LuZnPO in R-3m, rhombohedral was studied in DFT-r2SCAN (remark: without LO-TO splitting), where its top optical phonon equals 491 cm⁻¹. ordered Mg0.25Cd0.75Te in P3m1, trigonal was studied in DFT-r2SCAN, where its volume equals 34.9 Å³ per atom. Within DFT-r2SCAN, Ga5AlSb4As2 in P3m1, trigonal is found to have a density of 5.133 g/cm³, a mean distance to the nearest neighbour of 2.547 Å, a lattice constant a of 4.251 Å, a lattice constant c of 20.93 Å and a mean distance from the Sb site to its 4 nearest neighbours of 2.659 Å. ordered Si0.5Ge0.25Sn0.25 in R3m, rhombohedral was studied in DFT-HSE06, where its computed smallest direct gap equals 0.556 eV. Within DFT-PBEsol, Cs3InP2 in Ibam, orthorhombic is found to have a lowest optical phonon at the zone centre (negative if imaginary) of 33.71 cm⁻¹. Within DFT-r2SCAN, Hf2Mo2CN2 in Imm2 (remark: without LO-TO splitting) is found to have a top optical phonon of 620 cm⁻¹. Within DFT-PBEsol, CaCdSn3O8 in Cm, monoclinic is found to have a mean electron mass of 0.28 electron masses. Ru2RhAl3 in Cmmm, orthorhombic was studied in DFT-r2SCAN, where its density of states within about 0.2 eV of the Fermi level equals 0.604 states/eV per atom. Within HSE12, Ti2Sn in P63/mmc, hexagonal (-3% biaxial strain in the (0001) plane) is found to have an energy relative to the unstrained cell of 37.47 meV/atom and a mean in-plane stress, positive in tension of -11.92 GPa. Ti2Ru6B in Fm-3m, cubic was studied in DFT-HSE06, where its bulk modulus equals 283 GPa. Within rVV10, Na2ScO6Br in R-3, rhombohedral (remark: without LO-TO splitting) is found to have a top optical phonon of 651 cm⁻¹. Within DFT-r2SCAN, Y4N3 in I4/mmm, tetragonal is found to have a density of states within about 0.2 eV of the Fermi level of 0.306 states/eV per atom. Within DFT-PBEsol, In2GaP2As in P3m1 (remark: without LO-TO splitting) is found to have a top optical phonon of 328 cm⁻¹. Within DFT-PBEsol, SrMgZnIn2 in I-4m2 is found to have an elastic constant C33 of 64.98 GPa, an elastic constant C44 of 23.19 GPa, a Drude plasma energy (mean over directions) of 5.293 eV, a Drude plasma energy (in the basal plane) of 5.103 eV, a Drude plasma energy (along c) of 5.653 eV and a resistivity times mean free path, ρλ (mean over directions) of 13.94 10⁻¹⁶ Ω m². PbWF6 in Fm-3m was studied in DFT-PBEsol, where its energy of formation equals -2.24 eV per atom. Within DFT-HSE06, Co2Zn2Si in P-3m1, trigonal (on the lattice of Co2Al2Si) is found to have a density of states within about 0.2 eV of the Fermi level of 0.335 states/eV per atom. Within DFT-HSE06, Cs2BaCaZnSe4 in Cm, monoclinic (+2% biaxial strain in the (010) plane) is found to have a computed band gap of 2.53 eV. Within DFT-PBEsol, W2Ru3Cu3 in Amm2, orthorhombic is found to have a density of states within about 0.2 eV of the Fermi level of 0.656 states/eV per atom, a shear modulus (Hill average) of 113.3 GPa, a Young's modulus (Hill average) of 299.3 GPa, a Poisson's ratio (Hill average) of 0.321, a longitudinal speed of sound in a polycrystal of 5.628 km/s and a transverse speed of sound in a polycrystal of 2.892 km/s. Within DFT-r2SCAN, BeHgGe2As4 in I-42m, tetragonal (remark: without LO-TO splitting) is found to have a top optical phonon of 504 cm⁻¹. CaIrGaAl in R3m was studied in optB88-vdW, where its density of states within about 0.2 eV of the Fermi level equals 0.411 states/eV per atom and its mean Fermi velocity equals 5.031 10⁵ m/s. Sb2S2Se in R-3m (-2.25% biaxial strain in the (0001) plane) was studied in optB86b-vdW, where its computed band gap equals 0.41 eV. Measurements on Sb2S2Se (alloy, Pnma) find a band gap of 1.42 eV (film, optical transmission). NaCuGaBO4 in I-4 (on the lattice of CuAgGaBO4) was studied in DFT-PBEsol, where its computed band gap equals 0.27 eV. Within DFT-PBEsol, PbRhF6 in R-3, rhombohedral is found to have a density of states within about 0.2 eV of the Fermi level of 0.831 states/eV per atom, a spin polarisation near the Fermi level of -86.21 %, a shear modulus (Hill average) of 9.77 GPa, a Young's modulus (Hill average) of 23.52 GPa, an elastic constant C11 of 22.63 GPa and an elastic constant C12 of 0.85 GPa. Within DFT-HSE06, Co2CrSe4 in P-42m (remark: doubtful) is found to have a computed band gap of 0.53 eV.